Computed values

compound  symmetry  case  experimental value  theory  remark  volume [Å3/atom]
Eu3GaO  Pm-3m  +3% uniaxial strain along [111]  -  PBE  -  24.6
ordered PtReS3.5Se0.5  P3m1  -  -  PBE+D3(BJ)  -  18.0
CdSnPSb  R3m  at 6 GPa  -  PBEsol  -  27.1
W3VS8  Pmm2  +0.8% uniaxial strain along [100]  -  GFN1-xTB (tight binding)  -  16.6
metallic silver (Ag)  -  +1% [001] uniaxial strain  unstrained Ag (Fm-3m): volume 16.87 Å³/atom (diffraction)  PBE  -  17.8
ordered HgTe0.5S0.5  R-3m  -  -  vdW-DF-cx  -  23.4
GeSc2Te4  I-4m2  -  -  PET-MAD-S 1.6 (machine-learned potential)  -  29.5
SnWO5  I4mm  at p = 8 GPa  -  PBEsol  -  17.2
ordered W0.5Mo0.5Se1.5Te0.5  P3m1  -1.6% [0001] uniaxial strain  -  PBE+D3(BJ)  -  20.6
Ba3Mg2Bi3  P-4m2  -  -  PBE  -  40.1
ordered PbTe0.5S0.5  R-3m  +2% [11-20] uniaxial strain  -  PBEsol  -  29.3
In4AsN3  P-43m  -0.75% [001] uniaxial strain  -  CHGNet 0.3.0 (machine-learned potential)  -  19.0
ordered AlAs0.5Sb0.5  P4/mmm  at p = 2 GPa  -  r²SCAN  -  20.5
Hf3C2N  C2/m  (010) in-plane biaxial strain of +2.25%  -  PBEsol  -  12.3
LaAlGe  P-6m2  -  LaAlGe (I41md): volume 23.23 Å³/atom (diffraction)  PET-OMat-S (machine-learned potential)  -  23.7
Sr2CrN3  P-1  at p = 6 GPa  Sr2CrN3 (P-1) at ambient pressure: volume 15.60 Å³/atom (173 K, diffraction)  MS2  -  14.7
W3Re  P2/m  (001) in-plane biaxial strain of -1%  -  EAM (force field)  -  14.9
ordered Ba0.5Sr0.5ZrO3  Amm2  -1.2% [001] uniaxial strain  -  rigid-ion Morse (force field)  doubtful  14.5
ordered Al0.25Ga0.75BNP  P-6m2  -  -  PBE+D3(BJ)  -  14.7
MgY2Se4  Fd-3m  -  -  PET-OMat-S (machine-learned potential)  -  28.5
nickel (Ni)  -  -  volume 10.94 Å³/atom (293 K, diffraction)  PBE  -  11.0
Zn3Se2Te  P-3m1  -  -  PBE  -  20.8
Pb2ZrHfO6  Pmm2  -  -  SevenNet-l3i5 (machine-learned potential)  -  14.9
Fe3NiN  Pm-3m  -  -  PBE  -  10.8